First-principles data

Q: What does PET-OMat-S (machine-learned potential) give for Cd1 Nb2 Ti1 (space group P4_2/mmc)?
A: The E_form is 0.1 eV per atom.

Q: What does PBEsol give for Al1 Au1 Ti2 (space group I4/mmm)?
A: The mean atomic volume is 16 A^3/atom.

Task: estimate the HSE06+D3 result for CH6BF4N3 (space group R3m) (at 1 GPa) (remark: doubtful: the pseudopotential, basis or grid may have caused an error).
Answer: a-axis length 7.326 Å, unit-cell parameter c 8.211 Å, mass density 1.917 g/cm³ and relative volume change -5.265 %
Measurements on CH6BF4N3 (R3m) at ambient pressure find a = 7.452, c = 9.105 Å (diffraction).

Q: What does r2SCAN give for Al1 B5 N6 (space group P3m1) (at 3 GPa)?
A: The theoretical bandgap is 3.8 eV.

Q: What does rVV10 give for C3H9ClSi (space group P21/m) (+1.8% shear strain between [001] and [010]) (remark: doubtful)?
A: The direction-averaged hole mass mh (harmonic mean) is 1.904 mₑ.

Task: estimate the PBEsol result for Al1 Ga1 Ir4 Mn2 (space group P4/mmm).
Answer: net magnetization 1.0 μ_B/atom

Q: What does r²SCAN+D3(BJ) give for Mg8 Se1 Te7 (space group Fmm2)?
A: The effective mass of electrons is 0.22 mₑ.

Q: What does rVV10 give for C10H20N6NiO8S2 (space group P-1) (at 0.5 GPa)?
A: The mean atomic volume is 9 A^3/atom.
Experimentally, C10H20N6NiO8S2 (P-1) at ambient pressure has a volume of 9.36 Å³/atom (293 K, diffraction).

Q: What does HSE06 give for Y3TiSn2N2 (space group P3m1)?
A: The mean atomic volume is 19 A^3/atom.

Q: What does PET-OMAD-S (machine-learned potential) give for Ir2 Sc4 Tl1 (space group R-3m)?
A: The mean atomic volume is 20 A^3/atom.

Task: estimate the AM05 result for Ag1 Bi1 Ca2 Te4 (space group P2/m).
Answer: E_form -0.8 eV per atom

Task: estimate the mBEEF result for Hf6 Ta1 (space group I4/mmm).
Answer: E_form 0.1 eV per atom

Q: What does SevenNet-l3i5 (machine-learned potential) give for Cs1 F6 K1 Se1 (space group P312)?
A: The mean atomic volume is 23 A^3/atom.

Task: estimate the r²SCAN+D3(BJ) result for PbI4 (space group I-42m).
Answer: mean atomic volume 46 A^3/atom

Q: What does r2SCAN give for Ge3 Se5 Sn2 (space group I4/mmm)?
A: The mass density is 5.673 g/cm³, the average nearest-neighbor distance ⟨dNN⟩ is 2.725 Å, the a-axis length is 4.107 Å, the unit-cell parameter c is 29.52 Å and the mean Ge-site bond distance (CN = 6) is 2.900 Å.

Task: estimate the MACE-MPA-0 (machine-learned potential) result for Mn2FeCoC4 (space group I-4).
Answer: mean atomic volume 9 A^3/atom

Q: What does BEEF-vdW give for Ga6 Ge1 Pd8 Sn1 (space group R3) (-0.5% biaxial strain in the (0001) plane)?
A: The DOS near EF (about ±0.4 eV) is 0.238 states/eV per atom, the E_strained − E_unstrained is 0.484 meV per atom and the avg. in-plane stress (+ = tension) is -0.870 GPa.

Task: estimate the MVS result for Co2 In2 Pd3 (space group C2/m) (-1.5% biaxial strain in the (100) plane).
Answer: net magnetization 0.5 μ_B/atom

Q: What does GFN1-xTB (tight binding) give for C1 Ge3 Si2 (space group Cm) (+2% biaxial strain in the (001) plane, other dimensions held)?
A: The E_strained − E_unstrained is 10.40 meV per atom and the avg. in-plane stress (+ = tension) is 4.280 GPa.

Q: What does PBEsol give for silicon(IV) oxide (space group P6_322)?
A: The mean atomic volume is 16 A^3/atom.
When SiO2 (P3121) is measured, the volume is 12.58 Å³/atom (diffraction).

Q: What does PBEsol+D3(BJ) give for Ge2N2O (space group Imm2) (+2% biaxial strain in the (100) plane)?
A: The theoretical bandgap is 2.5 eV.

Q: What does HSE06 give for Ba2 O6 Sc1 Sn1 (space group P4/mmm) (P4/mmm order with 67% unlike pairs)?
A: The DOS near EF (about ±0.4 eV) is 0.598 states/eV per atom.

Q: What does r2SCAN give for Cu1 La1 O1 Te1 (space group P4/nmm)?
A: The E_form is -2.1 eV per atom.

Task: estimate the r²SCAN+SOC result for Ba1 Ni1 Pb2 (space group Cmcm).
Answer: DOS near EF (about ±0.2 eV) 0.636 states/eV per atom